With EAM (force field), we obtain for Ni2Au7 in P-31m, trigonal a bulk modulus of 166 GPa.

With PET-OMAD-S (machine-learned potential), we obtain for SrCu6As2 in P4/mmm a bulk modulus of 74 GPa.

With SevenNet-l3i5 (machine-learned potential), we obtain for MgGaInO4 in R3m, rhombohedral a bulk modulus of 143 GPa.

Calculations on Ni2ZrGe3 in I4/mmm, tetragonal with PET-OMat-S (machine-learned potential) yield a bulk modulus of 130 GPa.

Calculations on AlPtLa in C2/m, monoclinic (lattice parameters set to LaNiAl values) with r2SCAN meta-GGA yield a bulk modulus of 122 GPa.

With DFT (PBEsol), we obtain for PtIr2Zr in P4/mmm, tetragonal a bulk modulus of 285 GPa.

With PET-MAD-S 1.6 (machine-learned potential), we obtain for Pd3RhHf2 in P4mm, tetragonal a bulk modulus of 162 GPa.

With DFT (PBEsol), we obtain for SnCaAs2O8 in C2/m, monoclinic a bulk modulus of 59 GPa.

With MACE-MPA-0 (machine-learned potential), we obtain for GeTi4C4Sn in I-4, tetragonal a bulk modulus of 108 GPa.

Calculations on Ta7Ge in Pm-3, cubic with r2SCAN meta-GGA yield a bulk modulus of 199 GPa.

Calculations on InB3SbAs3 in P1, triclinic with PET-OMat-S (machine-learned potential) yield a bulk modulus of 86 GPa.

Calculations on AuBGeS4 in I-4, tetragonal (lattice parameters set to AgBGeS4 values) with PET-MAD-S 1.6 (machine-learned potential) yield a bulk modulus of 64 GPa.

With MACE-MPA-0 (machine-learned potential), we obtain for PtPdZr2Ge2 in Pmc21, orthorhombic a bulk modulus of 162 GPa.

With MACE-MPA-0 (machine-learned potential), we obtain for FeRu3WSi5 in P4mm, tetragonal a bulk modulus of 287 GPa.

With DFT (PBEsol), we obtain for calcium orthostannate (Ca2SnO4) in I4/mmm, tetragonal (P = 16 GPa) (remark: doubtful: two programs disagree under PBEsol) a bulk modulus of 198 GPa. Experimentally, Ca2SnO4 (orthorhombic Pb2PtO4-type, Pbam) has a bulk modulus of 125 GPa (300 K, high-pressure synchrotron powder XRD).

Calculations on Al4Ru2PtCo in P4mm, tetragonal with r2SCAN meta-GGA yield a bulk modulus of 209 GPa.

With r2SCAN meta-GGA, we obtain for Zn5CdS5Se in P3m1, trigonal a bulk modulus of 72 GPa.

With PET-OMAD-S (machine-learned potential), we obtain for SnTl2Se3 in P-1, triclinic a bulk modulus of 19 GPa.

With SevenNet-l3i5 (machine-learned potential), we obtain for Al8Ga4PtCuY2 in I4/mmm, tetragonal a bulk modulus of 94 GPa.

With SevenNet-l3i5 (machine-learned potential), we obtain for CuScZr in P4/nmm, tetragonal a bulk modulus of 79 GPa.

With EAM (force field), we obtain for Ag2AuPt in R-3m, rhombohedral a bulk modulus of 156 GPa.

Calculations on iron(III) telluride (Fe2Te3) in R-3, rhombohedral with MACE-MPA-0 (machine-learned potential) yield a bulk modulus of 37 GPa.

With PET-OMAD-S (machine-learned potential), we obtain for ordered Y2S0.5Se2.5 in C2/m, monoclinic a bulk modulus of 41 GPa.

With MACE-MPA-0 (machine-learned potential), we obtain for Al5Ti2 in R-3m, rhombohedral a bulk modulus of 93 GPa.